First-principles data

r²SCAN run on tetragonal AlMoTi₂ [P4/mmm, tetragonal] finished: mean atomic volume = 16.1 Å3/atom
PET-OMat-S (machine-learned potential) run on cubic WFeCa₂O₆ [Fm3̄m, cubic] finished: mean atomic volume = 12.2 Å3/atom
r²SCAN run on rhombohedral Zn₅S₂Se₃ [R3̄m, rhombohedral] finished: mean atomic volume = 17.7 Å3/atom
PET-OMAD-S (machine-learned potential) run on InTe [Fm-3m] finished: mean atomic volume = 29.0 Å3/atom; vs experiment: volume = 29.22 Å³/atom (diffraction)
PET-OMAD-S (machine-learned potential) run on rhombohedral Zn₃HgSe₃Te [R3m, rhombohedral] finished: mean atomic volume = 25.3 Å3/atom
Stillinger-Weber (force field) run on Zn5CdTe5Se [Cm] finished: mean atomic volume = 28.2 Å3/atom
r²SCAN+D3(BJ) run on orthorhombic Y₃SbTe₂ [Immm, orthorhombic] finished: mean atomic volume = 29.0 Å3/atom
rVV10 run on trigonal TiZrHfS₆ [P3m1, trigonal], uniaxial strain ε = -0.75% along [112̄0] finished: mean atomic volume = 21.7 Å3/atom
HSE06 run on orthorhombic Ta₂TiC₂ [Immm, orthorhombic] finished: mean atomic volume = 12.6 Å3/atom
r²SCAN run on Na5InO4 [P2/m] finished: mean atomic volume = 12.9 Å3/atom
r²SCAN run on rhombohedral ZnCaBr₂ [R3̄m, rhombohedral] (remark: doubtful: two programs disagree under PBEsol) finished: mean atomic volume = 42.3 Å3/atom
r²SCAN+D3(BJ) run on tetragonal UK₂O₄ [I4/mmm, tetragonal] finished: mean atomic volume = 17.5 Å3/atom; vs experiment: volume = 17.62 Å³/atom (diffraction)